DFT results

According to r2SCAN+rVV10, a (010)-oriented monoclinic Ca₅MnP₄ surface (Cm, #8) (6.1 Å thick) (remark: not the ground state) has an electron affinity of 3.38 eV. According to DFT (LDA), the (11-20) surface of CaAl2Si2-type BaMg2As2 (P-3m1) (6.7 Å film) has an ionization potential of 3.67 eV. At the DFT (r2SCAN) level, SnPb5S3Te2Se (Cm) (remark: doubtful) shows an electron effective mass of 0.18 m_e. At the DFT (r2SCAN) level, YbNi5 (P6/mmm) (remark: 4f moments left out) shows a density of states within about 0.4 eV of the Fermi level of 1.010 states/eV per atom, a spin polarisation near the Fermi level of -61.85 % and a largest spin moment on one atom of 0.555 μB. At the HLE17 level, a (001)-oriented tetragonal KTlCl₄ surface (I4₁/a, #88) (11.3 Å thick) shows an ionization potential of 9.41 eV. At the r2SCAN+rVV10 level, a Sc dopant on an In site in rhombohedral Ti₃InS₆ (R3̄, #148) (site fraction 1/4) shows a substitution energy of -3.60 eV. At the r2SCAN+SOC level, a Nb dopant on a Zr site in tetragonal ZrTi₃Au₄ (P4mm, #99) (site fraction 1/4) shows a density of states within about 0.4 eV of the Fermi level of 0.541 states/eV per atom. According to r2SCAN+SOC, the (111) facet of cubic tantalum dihydride (TaH₂) (Fm3̄m, #225) (10.4 Å thick) has a surface energy of 1.07 J/m2. At the optB88-vdW level, a (001)-oriented tetragonal HfTaGe surface (P4/nmm, #129) (14.8 Å thick) shows a work function of 3.28 eV. At the PET-OMat-S (machine-learned potential) level, YNi4Sb2 (P42/mnm) shows a bulk modulus of 122 GPa. At the PET-OMAD-S (machine-learned potential) level, Zr substituting for Ca in CaRhAl5 (P4/mmm) (1 in 4) shows a substitution energy of -1.34 eV. As measured, UNI (P4/nmm) has a volume of 24.43 Å³/atom (diffraction). At the r2SCAN+D3(BJ) level, tetragonal UNI (P4/nmm, #129) shows a volume of 24.1 Å³/atom. According to DFT-PBEsol, Cu5NiSe8 (F-43m) has a volume of 18.4 Å³/atom. At the hybrid DFT (HSE06) level, a (100)-oriented orthorhombic Ba₃SiCl₂ surface (Immm, #71) (7.0 Å thick) (remark: doubtful) shows a work function of 1.84 eV. At the hybrid DFT (HSE06) level, a (112̄0)-oriented trigonal Pt₂NiAgAl₆ surface (P3m1, #156) (4.2 Å thick) (remark: doubtful: it includes the strain energy of another functional's geometry) shows a surface energy of 1.42 J/m2. According to DFT (r2SCAN), a Ni dopant on an Ir site (next to 10 Ir and 2 Mo) in cubic MoIr₇ (Fm3̄m, #225) (site fraction 1/28) has a substitution energy of 0.47 eV. According to DD-RSH-CAM, As substituting for S in HgZnC4N4S4 (P1) (1 in 8) has a calculated widest gap near the Fermi level of 3.241 eV, a calculated gap between filled and empty levels of 3.241 eV, a net spin moment of the cell of 1 μB and a largest spin moment on one atom of 0.232 μB. At the HSEsol level, a (100)-oriented tetragonal YbCuAs₂ surface (P4/nmm, #129) (3.9 Å thick) shows a calculated band gap of 0.00 eV. Measurements on undoped ZnMoO4 (wolframite, P2/c) find a band gap of 3.22 eV. According to hybrid DFT (HSE06), a Ti dopant on a Zn site in β-zinc molybdenum oxide (site fraction 1/4) has a calculated widest gap near the Fermi level of 2.126 eV, a calculated gap between filled and empty levels of 1.469 eV, a net spin moment of the cell of 2 μB and a largest spin moment on one atom of 0.556 μB. According to DFT-PBEsol, cubic RbMgBO₃ (P2₁3, #198) has a median energy of the optical transitions of 11.98 eV. At the r2SCAN+SOC level, a (100)-oriented tetragonal AgBiSTe surface (P4/nmm, #129) (11.7 Å thick) shows a calculated band gap of 0.00 eV. According to DFT (LDA), LaNi2Ga (R-3m) has a density of states within about 0.2 eV of the Fermi level of 0.779 states/eV per atom and a mean Fermi velocity of 3.694 10⁵ m/s. According to hybrid DFT (HSE06), tetragonal Sc₅FeZn₄ (P4/mmm, #123) has a density of states within about 0.2 eV of the Fermi level of 0.477 states/eV per atom. According to DFT (LDA), a (100)-oriented monoclinic Ir₃Zn₇ surface (C2/m, #12) (20.0 Å thick) (remark: doubtful: it includes the strain energy of another functional's geometry) has a surface energy of 2.73 J/m2.